DFT results

Formula & Symmetry & System & Functional & Remark & Result & observed \\
\hline
stack of nitrided SiO2 on Si(110) & - & interface no. 2 & HISS & one small model of the interface; the same calculation in HSE06 missed its lab check & valence band offset (VBM of Si less that of amorphous SiO2) 4.14 eV; conduction band offset (CBM of amorphous SiO2 less that of Si) 2.99 eV & - \\
SiO$_{2}$ (amorphous, dried, strained exposed Si, 1.4 free OH/nm²) & - & MoO2Cl2 adsorbed on a full inhibitor layer of butanethiol (bound by BuSH → C4H9S* + H*; 0.7 per nm²), 1.45 nm² periodic slab model & rev-vdW-DF2//r2SCAN+rVV10 & not checked against measurements; one patch of a glass that a learned potential made; the slab has a lower form & molecular adsorption energy (negative if bound) -0.53 eV & - \\
gas-phase reaction Al(dmap)(CH3)2 → Al(CH3N(CH3)CHCH(CH3)O)(CH3) + CH4 & - & dmap: 1-dimethylamino-2-propoxide & ωB97M-V//PBE0-D3(BJ) & this method missed its lab check on main-group barriers & activation enthalpy at 298 K (one step) 262.3 kJ/mol & - \\
substitutional Ta on the Ni site at the Σ5(310)[001] symmetric tilt grain boundary of CsCl-type NiAl & - & solute coverage 1.29 atoms/nm² & DFT (r2SCAN) & - & shortest Ta-Ni distance 2.64 Å; shortest Ta-Al distance 2.66 Å; expansion normal to the boundary, relative to the clean one 0.12 Å & - \\
rutile-phase TiO$_{2}$ & - & (110) film clamped to the lattice of RuO2, space group Cmm2, the ideal rutile cell's axes a ≤ b, single domain at 0 K and fixed strain & DFT (PBEsol) & the same calculation in r2SCAN+rVV10 missed its lab check; the cell is polar, so this may be a frozen ferroelectric's response; undoped rutile TiO2 comes out much too soft & lowest principal static permittivity 71.8; middle principal static permittivity 79.6; highest principal static permittivity 144 & - \\
the gas-phase reaction Ru(C6H6) + Si(OH)(NH2)3 → RuH(OSi(NH2)3)(C6H6) & - & second reactant: a molecular model of a silanol on nitride; surface modeled: silicon nitride & PBE0-D3(BJ)//ωB97X-D3(BJ) (ωB97X-V for some structures) & not checked against measurements; another of the model's groups binds in the highest saddle, which may lie too low & activation enthalpy at 298 K (from separated reactants, singlet path) -73.1 kJ/mol & - \\
hydroxylated monoclinic HfO$_{2}$(-111) surface (2.3 terminal OH/nm², 2.3 bridging OH/nm²) & - & Cl atom (bonded to Mo, and to Hf of the surface; Cl-Mo 2.46 Å, Cl-surface Hf 2.72 Å) of intact adsorbed MoOCl4, surface coverage 0.76 nm⁻² & r2SCAN ΔSCF on r2SCAN+rVV10 geometries & not checked against measurements; partly dissociated, with a bond stretched by over 18%; a bond of the surface opens & core-level Cl 2p3/2 binding-energy shift (relative to Cl bonded to Mo in gaseous MoOCl4) -1.99 eV; initial-state part of the Cl 2p3/2 shift (relative to Cl bonded to Mo in gaseous MoOCl4) -0.97 eV; final-state (screening) part of the Cl 2p3/2 shift (relative to Cl bonded to Mo in gaseous MoOCl4) -1.02 eV & - \\
(Mg, Si)-codoped GaN in the rocksalt structure (4.17% and 4.17% of cation sites, respectively) & - & zero external stress, random alloy modelled by one Ga$_{44}$Mg$_{2}$Si$_{2}$N$_{48}$ SQS & r2SCAN+rVV10 & - & effective coordination number of N 5.9; mean bond length of N 2.094 Å & - \\
amorphous In-Zn mixed oxide with a molar In-to-Zn ratio of 2:1 & - & O atom (bonded to 4 In at 2.13 to 2.26 Å), defect-free, melt-quenched sample 1 & DFT (r2SCAN) & such values missed their lab check; a learned potential made the glass & quadrupole coupling C_Q of ¹⁷O 1.24 MHz; field-gradient asymmetry η 0.45 & - \\
Si,C-codoped wurtzite Al$_{0.67}$Sc$_{0.33}$N with 2.08% of the cation sites occupied by Si and 2.08% of the anion sites by C & - & zero external stress, random alloy modelled by one Al$_{31}$Sc$_{16}$SiCN$_{47}$ SQS & DFT (r2SCAN) & the same calculation in r2SCAN+rVV10 missed its lab check & electromechanical coupling kt² 19.1 % & - \\
Mo(CO)6 on Si-terminated tetragonal MoSi2(112) with 2.4 preadsorbed Cl atoms per nm² & - & simulation cell of 1.65 nm² in the surface plane & r2SCAN+rVV10//rev-vdW-DF2 & the same calculation in rev-vdW-DF2 missed its lab check on clean surfaces & adsorption energy (negative if bound) -0.61 eV & - \\
SiMe3Cl adsorbed on bare amorphous InGaZnO4 & - & coverage 0.86 per nm², reacted: split into SiC3H9 (on O) and Cl (on Zn), 1 Si-Cl bond opened & HSE06-D3//r2SCAN+rVV10 & not checked against measurements; one small patch, and a learned potential made the glass; other products may be lower & reactive adsorption energy from the gas (negative if exothermic) -2.87 eV & - \\
zinc-blende BP & F-43m & Sb on B's site, neutral, 1e20 defects/cm³ & r2SCAN + T-matrix and Boltzmann transport & this method missed its lab check; rough, as its electronic state depends on the k-points & mean phonon-defect scattering rate from the force-constant change alone (1.5 THz) 0.27 ns⁻¹; mean phonon-defect scattering rate from the force-constant change alone (2 THz) 0.98 ns⁻¹; mean phonon-defect scattering rate from the force-constant change alone (3 THz) 13 ns⁻¹; mean phonon-defect scattering rate from the force-constant change alone (4 THz) 260 ns⁻¹; mean phonon-defect scattering rate from the force-constant change alone (6 THz) 66 ns⁻¹; mean phonon-defect scattering rate from the force-constant change alone (8 THz) 120 ns⁻¹ & - \\
Sb in place of one Ta atom 4.6 Å below the Ta(110) surface & - & - & RPBE on rescaled rev-vdW-DF2 geometries & the same calculation in rev-vdW-DF2 missed its lab check on pure metals & substitution energy (Sb taken from gaseous SbH3 minus 3/2 H2, Ta returned to solid Ta) -1.14 eV & - \\
MoO$_{2}$I(ads) → MoO$_{2}$(ads) + I(ads) on Si-terminated Mo$_{3}$Si(110) & - & - & rev-vdW-DF2 & this method missed its lab check; the saddle is mainly another motion than the bond's breaking & activation barrier from the adsorbed reactant 0.44 eV & - \\
clean Si$_{0.5}$Ge$_{0.5}$(001)-(2×1) surface, pseudomorphically strained to Si (−2.0% strain) & - & reaction As (adatom) + Si (top layer) → As (top layer) + Si (adatom) (an adatom's exchange into the top layer), 2.36 nm² simulation cell & rev-vdW-DF2//r2SCAN+rVV10 & not checked against measurements; one random arrangement of the alloy & reaction energy 0.09 eV; reaction energy (to the product, at the best site found) -0.19 eV & - \\
the aqueous oxidation of the Ge-Ge bond of GeF3-GeH3 (a cluster model of germanium) by HO2⁻ & - & 3 further explicit waters, etchant at 1 mol/L, multistep oxidation & r2SCAN-D4/SMD//B3LYP-D4 & this method missed its lab check; the vibrations don't confirm a saddle & Gibbs energy of the fifth transition state relative to the separated reactants (Ge-O forms and Ge-O breaks, 25 °C) 20.4 kJ/mol & - \\
isolated neutral N–Tl diatomic system & - & unrestricted formalism, lowest electronic state obtained & scalar-relativistic r2SCAN & - & net number of unpaired spins (0.5 Å apart) 0.00; net number of unpaired spins (0.6 Å apart) 0.00; net number of unpaired spins (0.7 Å apart) 0.00; net number of unpaired spins (0.8 Å apart) 0.00; net number of unpaired spins (0.9 Å apart) 0.00; net number of unpaired spins (1 Å apart) 0.00 & - \\
reaction CHCCHCHCC* → CHCCH* + CHCC* on Si-terminated PtSi(011) (axes b < a < c) & - & - & RPBE//rev-vdW-DF2 & not checked against measurements & reaction energy (each species adsorbed separately) 0.97 eV & - \\
an O vacancy near the interface of amorphous Al2O3 on amorphous InGa3Zn2O8 & - & 0.4 Å into the amorphous Al2O3 from interface 2, total charge +1, reaction: H in the O vacancy → the vacancy + H on a nearby anion & HISS + transition-state theory with a kT/h prefactor & one path at one site in one model; the products have a lower arrangement; not checked against measurements & log10 of the zero-point-corrected reverse rate per second (at 125 °C) 10.2; log10 of the zero-point-corrected reverse rate per second (at 400 °C) 11.5 & - \\
reaction HC$_{3}$N(g) + e⁻ → H⁺(g) + NCCC⁻(g) + e⁻ & - & parent molecule: cyanoacetylene & CCSD(T)//ωB97X-D3(BJ) & not checked against measurements & thermochemical threshold energy at 0 K 15.06 eV & - \\
gas-phase reaction Y(OAc)3 → Y(OAc)2 + OAc & - & - & a collision-limit estimate on ωB97M(2)//PBE0-D3(BJ) & not checked against measurements; the functionals disagree widely & log10 of an upper bound on the high-pressure rate constant in s⁻¹ (200 °C) -46.4; log10 of an upper bound on the high-pressure rate constant in s⁻¹ (300 °C) -34.8; log10 of an upper bound on the high-pressure rate constant in s⁻¹ (400 °C) -26.7 & - \\
intermetallic Li$_{3}$Pb & #225 & - & DFT (PBEsol) & - & lattice constant a 6.618 Å & a = 6.687 Å (295 K, X-ray diffraction) \\
beta-silicon carbide & - & Sr$_{\mathrm{C}}$ defect, charge state +4, free-carrier scattering neglected, defect concentration 1 × 10²⁰ cm⁻³ & HSE06 (partly with r2SCAN force constants) + T-matrix and Boltzmann transport & the same calculation in r2SCAN missed its lab check on dopants that give free carriers; the defect's scattering is probably a little low; from a small supercell, whose images affect the defect strongly; rough, as an atom is too loosely held to be harmonic & lattice thermal conductivity at 300 K (with only the defect's force-constant change) 187 W/(m K) & - \\
the reaction ZnI2* → ZnI* + I* on Mo(110) & - & - & harmonic transition-state theory on rev-vdW-DF2 & this method missed its lab check on barriers; the barrier may be far too high, as the path may not begin at the reactant's lowest pose; the path may not begin at the reactant's pose; no saddle, as the path falls straight to the products & log10 of the reaction probability per collision from the gas (300 °C) 0.0 & - \\
solid Ga(C10H18N3)H2 (C10H18N3 has SMILES CN(C)Cc1ccc(CN(C)C)[n-]1) & - & molecular solid, P21/c, 4 f.u. per primitive cell, assumed isostructural with the aluminum analogue & r2SCAN+rVV10//rev-vdW-DF2 & the same calculation in rev-vdW-DF2 missed its lab check on differences between like compounds & static sublimation energy (no vibrations) 100.2 kJ/mol; sublimation enthalpy at 298 K (estimated as the static energy minus 2RT) 95.3 kJ/mol & - \\
the first intermediate in the aqueous cleavage of the Si-N bond of SiF3-NHSiH3 (a cluster model of silicon nitride) by HF2⁻ & - & no further explicit waters, etchant at 1 mol/L, associative path; at this point: adduct & B3LYP-D4/C-PCM & - & Si-N distance (bond to the leaving group) 1.710 Å & - \\
CaTiO$_{3}$ (perovskite) & - & (001) film at -2% biaxial strain, space group Pm, pseudocubic axes a ≤ b, single domain at 0 K and fixed strain & DFT (LDA) & the same calculation in r2SCAN+rVV10 missed its lab check; seems to include a switch that may be irreversible; the cell is polar, so this may be a frozen ferroelectric's response; r2SCAN+rVV10 overestimates undoped CaTiO3's permittivity & permittivity between fields of ±1 MV/cm (normal to the film) 253; polarization induced by 1 MV/cm (normal to the film, in the stiffer sense) 7.59 μC/cm²; energy density stored at 1 MV/cm (normal to the film, in the stiffer sense) 3.32 J/cm³ & - \\
β-silicon nitride & - & La$_{\mathrm{Si}}$ defect, 1E20 defects/cm3 of charge -1, La shifted off its lattice site (interstitial-like, adjacent vacancy), phonon scattering by carriers not included & PBEsol (partly with r2SCAN force constants) + T-matrix and Boltzmann transport & the same calculation in r2SCAN missed its lab check on dopants that give free carriers; this method makes the pure crystal's conductivity far too high & mean phonon-defect scattering rate from the mass change alone (2 THz) 3.6 ns⁻¹; mean phonon-defect scattering rate from the mass change alone (3 THz) 36 ns⁻¹; mean phonon-defect scattering rate from the mass change alone (4 THz) 170 ns⁻¹; mean phonon-defect scattering rate from the mass change alone (6 THz) 150 ns⁻¹; mean phonon-defect scattering rate from the mass change alone (8 THz) 80 ns⁻¹; mean phonon-defect scattering rate from the mass change alone (12 THz) 64 ns⁻¹ & - \\
the aqueous cleavage of the Si-N bond of Si(NH2)2F-NH2 (a cluster model of silicon nitride) by HF & - & 3 further explicit waters, etchant at 1 mol/L, associative path & LC-ωPBE-D3(BJ)/SMD//B3LYP-D4 & this method missed its lab check; ωB97M-V's Si-N barriers are far below those from measured etch rates & Gibbs energy barrier at 25 °C (largest rise from the reactants or any minimum reached first) 31.8 kJ/mol; log10 of the Eyring rate per bond in s⁻¹ (25 °C, 1 mol/L of etchant) 7.2 & - \\
rocksalt magnesium oxide & - & Ba$_{\mathrm{Mg}}$ defect & hybrid DFT (HSE06) & - & highest stable charge 1 e; lowest stable charge 0.00 e & - \\
amorphous Al2O3 on amorphous InGaZn4O7 & - & O atom (bonded to 3 Al at 1.77 to 1.94 Å; 4.7 Å from the defect's centre; 3.6 Å into the amorphous Al2O3 from the interface) at an O vacancy with added 2 H (charge +4; 0.1 Å into the amorphous InGaZn4O7 from the interface) in a stack & PBEsol ΔSCF on HSE06 geometries & atoms' shifts narrowly missed their lab check; one small model of the interface; includes a wider rearrangement of the stack; the passivant doesn't stay bonded at the defect; includes this model's interface dipole & core-level O 1s binding-energy shift (relative to the mean line inside the amorphous InGaZn4O7 without the defect) 1.26 eV; initial-state part of the O 1s shift (relative to the mean line inside the amorphous InGaZn4O7 without the defect) -0.06 eV; final-state (screening) part of the O 1s shift (relative to the mean line inside the amorphous InGaZn4O7 without the defect) 1.32 eV & - \\